TiPdNiSn intermetallic (F-43m, No. 216) | DFT-PBEsol | mean atomic volume 15.1 Å³ per atom
AgCuIn4 intermetallic (P4/mmm, No. 123) | SevenNet-l3i5 (machine-learned potential) | mean atomic volume 23.8 Å³ per atom
Zr2Pt2Ga intermetallic (C2/c, No. 15) | DFT-PBEsol | mean atomic volume 17.6 Å³ per atom
TaMoN (tantalum molybdenum nitride) (P4/nmm, No. 129) | PET-OMat-S (machine-learned potential) | mean atomic volume 12.5 Å³ per atom [expt.: volume 12.34 Å³/atom (diffraction)]
Ag2InGaSeTe3 (P1) | MS0 | mean atomic volume 30.4 Å³ per atom
CsAuS2 (P4/mbm) | PET-MAD-S 1.6 (machine-learned potential) | mean atomic volume 29.5 Å³ per atom
Ba4SbS2 (Cmcm, No. 63) | PET-OMat-S (machine-learned potential) | mean atomic volume 39.3 Å³ per atom
Pd2Ga2Al (P-3m1) | r²SCAN+rVV10 | mean atomic volume 15.9 Å³ per atom